## AgTlTe (space group Pnma)
GGA-PBEsol results
calculated smallest direct gap: 0.625 eV

## CdZnNa$_{4}$S$_{4}$(001) surface (space group #23), thickness t = 10.9 Å
DFT-LDA results
calculated smallest direct gap: 1.921 eV

## SiGe (space group Imm2), (110) surface, 6.9 Å film, hydrogen-capped
DFT-LDA results
calculated smallest direct gap: 1.971 eV

## BN (space group #42), freestanding sheet, 5-layer-thick film
HSE06@PBE results
calculated smallest direct gap: 5.808 eV
expt.: BN (hexagonal (layered), P63/mmc): smallest direct gap = 6.42 eV (film, 300 K, photocurrent excitation spectroscopy)

## Ge$_{2}$Sb$_{2}$Te$_{5}$(110) surface (space group #2), thickness t = 10.1 Å
HSE results
remark: doubtful: the step to a band edge, which was taken from another method's bands, may not hold here
calculated smallest direct gap: 0.571 eV
expt.: bulk Ge2Sb2Te5 (hexagonal, P-3m1): optical gap = 0.5 eV

## Na2CuInP2 (space group P-4m2), (001) surface, 7.1 Å film
DFT-LDA results
remark: doubtful: the gap is so narrow that the bands may be crossed or inverted
calculated smallest direct gap: 0.040 eV

## AlSc$_{2}$N$_{3}$(100) surface (space group #12), thickness t = 13.8 Å
GGA-PBE results
calculated smallest direct gap: 0.701 eV

## GaInS$_{2}$ (space group #160)
PBE+D3(BJ) results
calculated smallest direct gap: 0.888 eV

## AlGaAg$_{2}$O$_{4}$ (space group #164)
HSE06@PBE results
calculated smallest direct gap: 3.576 eV

## SnGeSeTe (space group #99)
GGA-PBEsol results
remark: doubtful: the gap is so narrow that the bands may be crossed or inverted
calculated smallest direct gap: 0.166 eV

## SnLi$_{2}$F$_{6}$(10$\bar{1}$0) surface (space group #162), thickness t = 8.7 Å
GGA-PBEsol results
calculated smallest direct gap: 5.571 eV

## α-cristobalite SiO$_{2}$(001) surface, thickness t = 8.9 Å
HSE results
calculated smallest direct gap: 5.348 eV
expt.: bulk SiO2 (P42/mnm): optical gap = 8.75 eV (single crystal, 290 K, optical absorption threshold)

## zinc-blende ZnS
GGA-PBE results
calculated smallest direct gap: 2.246 eV
expt.: band gap = 3.6 eV (sphalerite, at Γ)

## wurtzite AlAs(10$\bar{1}$0) surface (space group #186), thickness t = 7.0 Å
HSE06@PBE results
calculated smallest direct gap: 2.520 eV
expt.: bulk AlAs (F-43m): smallest direct gap = 3.0 eV (approximate)

## ZnCdSeTe(11$\bar{2}$0) surface (space group #156), thickness t = 8.7 Å
HSE06@PBE results
calculated smallest direct gap: 2.326 eV

## Al$_{2}$CaSi$_{2}$(11$\bar{2}$0) surface (space group #164), thickness t = 4.1 Å
DFT-LDA results
calculated smallest direct gap: 0.851 eV

## Ga$_{3}$As$_{2}$Sb(010) surface (space group #44), thickness t = 12.3 Å
revPBE results
calculated smallest direct gap: 0.901 eV

## Ruddlesden-Popper PbBa$_{2}$O$_{4}$
HSE06@PBE results
calculated smallest direct gap: 2.778 eV

## NaYbS2 (space group R-3m)
HSEsol results
remark: 4f levels left out
calculated smallest direct gap: 4.246 eV

## SnZrSr$_{2}$O$_{6}$(100) surface (space group #127), thickness t = 11.6 Å
HSE03 results
calculated smallest direct gap: 3.510 eV

## chalcopyrite InCuTe$_{2}$(110) surface, thickness t = 6.7 Å
PBEsol+D3 results
calculated smallest direct gap: 0.640 eV
expt.: bulk InCuTe2 (chalcopyrite, I-42d): band gap = 0.95 eV (298 K)

## rhombohedral GeSe, freestanding sheet, 2-layer-thick film
rev-vdW-DF2 results
calculated smallest direct gap: 1.372 eV
expt.: GeSe (Pnma): smallest direct gap = 1.52 eV (nanostructure, 4 layers, diffuse reflectance)

## CsCl (space group #221)
HSE06@PBE results
calculated smallest direct gap: 6.534 eV
expt.: band gap = 8.2 eV

## ZnMgSSe(11$\bar{2}$0) surface (space group #156), thickness t = 6.0 Å
HSE06@PBE results
calculated smallest direct gap: 3.680 eV

## MgZn3O4 (space group Amm2), (010) surface, 7.9 Å film
PW91 results
remark: doubtful: the gap is so narrow that the bands may be crossed or inverted
calculated smallest direct gap: 0.088 eV
expt.: Mg0.25Zn0.75O (alloy, wurtzite, P63mc): band gap = 3.8 eV (film, 300 K, optical absorption)

## SnSi$_{2}$(101) surface (space group #141), hydrogen-terminated film, 12.0 Å thick
r²SCAN results
calculated smallest direct gap: 0.826 eV

## Janus SnSSe, freestanding sheet, thickness 1 layer
GGA-PBE results
calculated smallest direct gap: 1.390 eV

## GaInSSe (space group #160)
revPBE+D3(BJ)+SOC results
calculated smallest direct gap: 0.827 eV

## ZnMgO$_{2}$(11$\bar{2}$0) surface (space group #166), thickness t = 4.5 Å
GGA-PBE results
calculated smallest direct gap: 0.283 eV
expt.: ZnMgO2 (alloy, P63mc): band gap = 4.5 eV (film)

## ZnMgTe$_{2}$ (space group #160)
HSE06@PBE results
calculated smallest direct gap: 2.134 eV

## ZnHgCdS$_{3}$(010) surface (space group #44), thickness t = 4.0 Å
PBE0@PBE results
calculated smallest direct gap: 3.463 eV

## Al3As2Sb (space group P3m1), (11-20) surface, 6.2 Å film
GGA-PBE results
remark: doubtful: the gap is so narrow that the bands may be crossed or inverted
calculated smallest direct gap: 0.098 eV